* ZnNbN (Amm2): r²SCAN ρ 7.73 g/cm^3, decomposition energy (negative if stable) 163 meV per atom, cohesive energy 4.96 eV/atom, density of states at the Fermi level 0.15 per eV per atom
* ScPdB (Pmmm), compare: mixture: BEEF-vdW energy of formation ΔE_f at the BEEF-vdW level -0.777 eV/atom, BEEF-vdW ensemble spread in E_form 0.063 eV/atom, spread of ΔE = E − E(competing-phase mixture) 10 meV per atom, fraction of the ensemble in which it is lower in energy than the mixture of competing phases 0.00 %
* BiCu₃O₆ (Cmmm): r²SCAN shear modulus of elasticity 61 GPa, Young's modulus 163 GPa
* Ge₃N₄ (Cmmm): r²SCAN ρ 6.30 g/cm^3, decomposition energy (negative if stable) 229 meV per atom, cohesive energy 4.33 eV/atom [expt.: Ge3N4 (phase not stated): density 5.25 g/cm³ (300 K)]
* LaSbTe₃ (Pnma): r2SCAN+rVV10 ρ 6.33 g/cm^3, decomposition energy (negative if stable) 78 meV per atom, cohesive energy 3.86 eV/atom
* LaBi3O6 (P21): r2SCAN+rVV10 E_form -1.93 eV/atom
* La₂O₃ (101̄4) surface (R3̄c): r²SCAN surface energy per unit area 0.95 J m-2
* AuSe₃ (P2/c), without spin polarization: optB86b-vdW ρ 7.59 g/cm^3, density of states at the Fermi level 0.067 per eV per atom
* Nb₃N₂ (P3̄1m): r²SCAN ρ 8.25 g/cm^3, decomposition energy (negative if stable) 33 meV per atom, cohesive energy 6.91 eV/atom, density of states at the Fermi level 0.41 per eV per atom
* Sc₃InSe₄ (P4/mmm): r2SCAN+rVV10 (remark: the magnetic order is undecided) net spin moment 0.00 μ_B/atom
* Fe2P-type Pd₂Ge: PBEsol bulk modulus B 179 GPa
* double perovskite Ba₂CaIrO₆: r²SCAN bulk modulus B 122 GPa
* AlMo₄N₈ (P1̄), without spin polarization: r²SCAN E_form -0.47 eV/atom
* K₂Zn₃Po₄ (Ibam), without spin polarization: r²SCAN ρ 5.97 g/cm^3, cohesive energy 2.26 eV/atom
* PtCuGe₂ (Pnnm): r2SCAN+rVV10 volume 16.0 Å3/atom
* Nb₇Ge₃ (Pnma): r²SCAN ρ 8.35 g/cm^3, decomposition energy (negative if stable) -2 meV per atom, cohesive energy 6.13 eV/atom, density of states at the Fermi level 0.39 per eV per atom
* CrVTe₄ (P2/m): r2SCAN+rVV10 volume 25.5 Å3/atom
* Cs2Se2O7 (C2/c): r²SCAN ρ 3.92 g/cm^3, decomposition energy (negative if stable) -27 meV per atom, cohesive energy 3.61 eV/atom
* TaRu3B (Pm-3m), (310) surface: r²SCAN surface energy per unit area 2.78 J m-2
* ZnSiO3 (Fmmm): r²SCAN volume 15.8 Å3/atom [expt.: ZnSiO3 (C2/c): volume 11.05 Å³/atom (diffraction)]
* Ca₅VP₄ (P2₁/m): r²SCAN maximum magnetic moment on an individual atom 2.24 μB, saturation magnetization 0.00 T, ferromagnetic stabilization energy relative to the lowest competing magnetic order -22 meV per magnetic atom
* HfRu2Se6 (C2/m): r2SCAN+rVV10 theoretical bandgap 0.26 eV
* Ti₃VMn₂C (F4̄3m): PBEsol+DMFT at 600 K with a fixed double counting, paramagnetic gap in the paramagnetic DMFT spectral function 0.0 eV, DFT+DMFT mass enhancement factor 1.67, γ per formula unit (DMFT) 24.0 mJ/(mol K²), largest DMFT instantaneous local moment m_inst along the spin quantisation axis 2.56 μB, largest dynamically screened local magnetic moment along a single axis in the paramagnetic phase (DMFT) 1.48 μB
* HfTaFe4 (F-43m): r²SCAN ρ 11.59 g/cm^3, decomposition energy (negative if stable) 12 meV per atom, cohesive energy 5.65 eV/atom, density of states at the Fermi level 0.57 per eV per atom
* Cs₄AgBiTe (R3m): r²SCAN volume 54.5 Å3/atom
* AcSbS₃ (P2₁2₁2₁): r2SCAN+rVV10 volume 25.3 Å3/atom
* 3C-SiC (F4̄3m): derived from diffusion Monte Carlo on cohesion (with LDA's fixed nodes) and from the RPA on formation and cohesion (on r2SCAN's orbitals) RPA underbinding in the cohesive energy 0.35 eV/atom
* Ti₂Co₃RuIn₂ (Pn3̄m): r²SCAN net spin moment 0.00 μ_B/atom
* Zr₆N₇ (001) surface (Cmcm): r²SCAN workfunction 3.62 eV
* Ba₄Mn₂Hf₂O₁₁ (P4₂/mmc): r²SCAN volume 14.4 Å3/atom
* Sm4EuNi3C (Cmcm): r²SCAN volume 22.2 Å3/atom
* Mg₂BeB₂C₃ (Amm2): the RPA on formation and cohesion (on r2SCAN's orbitals) formation energy E_f at the RPA level -0.05 eV/atom, RPA atomization energy per atom 4.85 eV/atom